First-principles data

HSE06 gives SiSF₂ (Amm2) a calculated VBM–CBM gap of 5.32 eV.

G0W0 from r2SCAN predicts that Ruddlesden-Popper distrontium titanate (I4/mmm) has a calculated Eg,dir − Eg (G0W0, no excitonic effects) of 0.29 eV.

r2SCAN+rVV10 predicts that BiMnSbS₄ (P2₁) has a cell volume per atom of 23.5 A^3/atom.

r2SCAN predicts that ZnSnN2 (P-4m2) has a bulk modulus B0 of 154 GPa.

r2SCAN predicts that interstitial H in CrSi2 (I4/mmm) has a H–host binding energy for a single guest atom of -1.38 eV, a partial atomic volume of a single added H atom of 3.4 Å3 and a net spin moment change of the simulation cell after inserting one hydrogen atom of 0.00 μ_B.

scattering in proportion to the density of states in r2SCAN with spin-orbit coupling gives Zr₂N₂Po (P2₁/m) (temperature: 300, doping: 20) a S (n-type, 10²⁰ cm⁻³, 300 K, τ ∝ 1/DOS) of -145 uV/K and a Seebeck coefficient at room temperature and a hole concentration of 10²⁰ cm⁻³ (scattering rate proportional to the DOS) of 27 uV/K.

r2SCAN+rVV10 gives B₂AsP (P4̄m2) a cell volume per atom of 12.6 A^3/atom.

r2SCAN+rVV10 predicts that Hg₂Zn₃Sn₅P₁₀ (Fdd2) has a ρ of 5.32 g/cm^3, a formation energy with respect to competing phases of 20 meV per atom and a cohesion energy of 3.13 eV per atom.

HSE06+D3 predicts that molybdenum(IV) oxide (MoO₂) (P6₃/mmc) has a calculated Eg (direct) of 2.32 eV, a calculated Eg (with SOC) of 1.18 eV and a ρ of 6.53 g/cm^3. In experiments on MoO2 (P21/c), the density is 6.47 g/cm³ (given as specific gravity).

r2SCAN predicts that YNiB₄ (Pbam) has a bulk modulus B0 of 203 GPa.

r2SCAN+D4 gives B2TeO6 (P21/c) a heat of formation of -1.84 eV per atom.

G0W0 from r2SCAN gives Na3AlTe3 (Cmce) (start: r²SCAN) a smallest vertical quasi-particle gap at the G₀W₀ level with an r²SCAN reference of 4.05 eV and a ΔEg (direct minus fundamental, G0W0 from r²SCAN) of 0.00 eV.

r2SCAN gives RuOsSi₂ (Fm3̄m) a net magnetization of 0.00 μB per atom.

r2SCAN predicts that Cu6Au3Si (C2/m) has a net magnetization of 0.00 μB per atom.

r2SCAN+rVV10 predicts that a (311)-oriented surface of Al₄BiSb₃ (P4̄3m) has a γ_surf of 0.81 J/m^2.

HSE06 gives Sb₁₈IF₅₃ (P1) a calculated VBM–CBM gap of 4.55 eV.

r2SCAN gives a (0001)-oriented surface of Ru₃Rh (P3̄m1) (slab: large) a F adsorption energy (r2SCAN) of -0.30 eV.

r2SCAN+U, scaled to measurement predicts that scheelite SrWO4 (I41/a) has a r2SCAN+U-derived photon energy of Mn(II) emission of 2.32 eV.

r2SCAN gives Sc₇Pd₄₀Sn₈Si (I4/mmm) a bulk modulus B0 of 146 GPa.

r2SCAN+rVV10 predicts that SrTeSe3 (P212121) has a bulk modulus B0 of 33 GPa.

r2SCAN gives Pd₂S₃ (Pmmn) an ε_elec from r2SCAN of 9.83.

r2SCAN gives ReFeIr₂ (P4/mmm) a net magnetization of 0.00 μB per atom.

DD-RSH-CAM with spin-orbit coupling gives V2W2O11 (C2/m) a calculated VBM–CBM gap of 3.27 eV.

RPBE predicts that a (010)-oriented surface of La₃Ge₂Si (Cmcm) has a N adsorption energy (RPBE) of -0.86 eV.

HSE06 gives dicalcium ferrite (Ca₂Fe₂O₅) (P3̄m1) a calculated VBM–CBM gap of 3.06 eV.

r2SCAN gives AgRu₂S₂Cl (I4/mmm) a cell volume per atom of 19.6 A^3/atom.

r2SCAN gives tantalum(IV) carbide (TaC) (P6₃/mmc) a cell volume per atom of 11.1 A^3/atom. In experiments on TaC (Fm-3m), the volume is 11.04 Å³/atom (diffraction).

r2SCAN predicts that alpha-aluminium trifluoride (R3̄c) has a cell volume per atom of 10.7 A^3/atom. Measurements on AlF3 (R-3c) find a volume of 10.90 Å³/atom (diffraction).

r2SCAN gives Cs8Mg32Sb3As21 (P4/mmm) a G of 19 GPa and a Young modulus of 46 GPa.

r2SCAN gives ThTaN₃ (R3c) a calculated Eg (direct) of 2.37 eV.

the study of a defect (r2SCAN, against HSE06's band edges) gives a Ruᵢ center in Tm₃AlO₆ (Cmc2₁) a mid-gap defect formation energy in the most favourable chemical-potential limit of 5.67 eV and an interstitial incorporation energy of ruthenium from its elemental phase, with the Fermi level at the centre of the band gap of 5.67 eV.

HSE06 predicts that Be₃₁InPTe₃₁ (P1) has a calculated VBM–CBM gap of 2.62 eV.